NbIr3 (P63/mmc), (0001) surface, 8.9 Å film by TM => computed band gap E_g 0.00 eV
Hf2TaSe6 (C2/m) by rVV10 => computed band gap E_g 0.00 eV
TiCl2 (C2/m, #12), two-dimensional structure, thickness of 2 layers by rev-vdW-DF2 => computed band gap E_g 0.27 eV
YAgAl (P-62m, #189), (10-10) surface, 18.6 Å thin film by vdW-DF3-opt2 => computed band gap E_g 0.00 eV
Ag4SnSb (P4/mmm, #123), (110) surface, 10.5 Å thin film by r2SCAN+D3(BJ) => computed band gap E_g 0.00 eV
CsBrF6 (R-3, #148) by GW (G0W0 from HSE06) => computed band gap E_g 7.76 eV
ordered Si0.5Sn0.5 (Pnnm, #58), (100) surface, film thickness: 12.0 Å, termination: H by LAK => computed band gap E_g 1.67 eV
AsP (R-3m), sheet, 1 layer by rVV10 => computed band gap E_g 1.85 eV; vs lab value: bulk AsP (alloy, Cmce): band gap = 0.23 eV (FTIR absorption)
AgAuHgO4 (P-1, #2) by TASK => computed band gap E_g 0.91 eV
GeHfO3 (R3m, #160), (11-20) surface, 5.8 Å thin film by r2SCAN+D3(BJ) => computed band gap E_g 3.78 eV
Rh3In4 (R-3m, #166) by LDA (VWN) => computed band gap E_g 0.00 eV
Po2Bi2S (R-3m, #166) by DFT (PBEsol) => computed band gap E_g 0.00 eV
Ta5W2 (R-3m, #166), (0001) surface, 6.5 Å thin film by HISS => computed band gap E_g 0.00 eV
IrCoCuAl (F-43m, #216), (110) surface, 6.2 Å thin film by PBEsol+DMFT => computed band gap E_g 0.00 eV
ZnSe (Pmmn, #59) by PBEsol+D3 => computed band gap E_g 1.14 eV; vs lab value: ZnSe (F-43m): band gap = 2.7 eV (p-type)
Cd2ZnS2Te (Imm2, #44), (100) surface, 6.2 Å thin film by sX-LDA (remark: doubtful: the cells may differ in a second way, such as a distortion that only some of them made, so their differences needn't come from the stated change) => computed band gap E_g 2.00 eV